Formula & Space group & Functional & V/N [Å³ per atom] & experimental value \\
\hline
NdNiGe3 & Cmmm, orthorhombic & r2SCAN+rVV10 & 18.5 & - \\
Fe2CoB2 & P4/mbm & r2SCAN meta-GGA & 8.7 & - \\
Y5Mg24 & I-43m, cubic & DFT (PBEsol) & 24.1 & - \\
ZrGe2 & Cmcm, orthorhombic & r2SCAN meta-GGA & 18.3 & volume = 17.78 Å³/atom (diffraction) \\
Ba3InAs3 & Pnma, orthorhombic & r2SCAN+rVV10 & 33.3 & volume = 32.86 Å³/atom (diffraction) \\
L12 CoNi3 & Pm-3m, cubic & r2SCAN meta-GGA & 10.7 & - \\
FeCo4Ga5 & P4/mmm & r2SCAN meta-GGA & 11.9 & - \\
Mg3NiO4 & Pm-3m & HSE06 hybrid DFT & 9.2 & - \\